## B2AlP2As (space group P3m1), +1.2% uniaxial deformation along [0001]
PBE0 results
computed band-gap energy: 1.86 eV

## InGaTe2 (space group R3m)
PBE+D4 results
atomic volume: 32.4 Å^3/atom

## ZrPtS4 (space group P2/m), +2.4% uniaxial deformation along [010]
DFT (LDA) results
computed band-gap energy: 0.40 eV

## cesium tin fluoride (CsSnF3) (space group Pm-3m)
DFT (r2SCAN) results
atomic volume: 21.3 Å^3/atom
measured: CsSnF3 (P21/c): volume = 22.72 Å³/atom (296 K, diffraction)

## spinel zinc indate
DFT (r2SCAN) results
atomic volume: 12.7 Å^3/atom

## zinc blende aluminum phosphide (space group F-43m), (001) in-plane biaxial strain of +1.6%
PBEsol+D3(BJ) results
computed band-gap energy: 1.22 eV
measured: unstrained AlP (F-43m): band gap = 2.42 eV (298 K)

## W4S5Te3 (space group P3m1)
DFT (LDA) results
remark: doubtful: it includes the strain energy of another functional's geometry
formation energy: -0.62 eV atom⁻¹

## YAl3O6 (space group C2/m)
DFT-PBE results
atomic volume: 11.7 Å^3/atom

## La2YAl3O9 (space group Cmmm), (001) in-plane biaxial strain of +0.8%
DFT-PBE results
atomic volume: 11.0 Å^3/atom

## B20 cobalt monosilicide, (111) in-plane biaxial strain of +2.4%
DFT (r2SCAN) results
atomic volume: 11.0 Å^3/atom

## NaMgP (space group P4/nmm)
DFT-PBEsol results
C33: 74.25 GPa
C44: 16.95 GPa
Hill-averaged Poisson ratio: 0.253
longitudinal sound speed in the polycrystalline material: 5.880 km s⁻¹
polycrystalline transverse sound velocity: 3.384 km s⁻¹
θD^el: 404.9 K

## MnCoNi6 (space group C2/m), -0.5% biaxial strain in the (001) plane
DFT-PBE results
electronic DOS in a window of about ±0.2 eV centered on the Fermi energy: 1.308 states/eV per atom
spin polarisation near the Fermi level: -62.96 %
maximum site-projected spin moment: 3.255 μB
E(ε) − E(0): 0.518 meV atom⁻¹
average in-plane normal stress (+ tensile, − compressive): -1.510 GPa

## Ag3In3SnSb (space group Pmm2)
DFT-PBEsol results
formation energy: 0.07 eV atom⁻¹

## HfPtSi (space group Pnma)
PET-MAD-S 1.6 (machine-learned potential) results
remark: without LO-TO splitting
highest-frequency Γ mode without LO–TO splitting: 391 cm-1

## R-niobium(V) oxide
DFT-PBEsol results
hole effective mass mh* harmonically averaged over directions: 1.964 m0

## zirconium silicon sulfide (ZrSiS) (space group P4/nmm), (001) in-plane biaxial strain of -1%
DFT (LDA) results
E(ε) − E(0): 3.539 meV atom⁻¹
average in-plane normal stress (+ tensile, − compressive): -3.301 GPa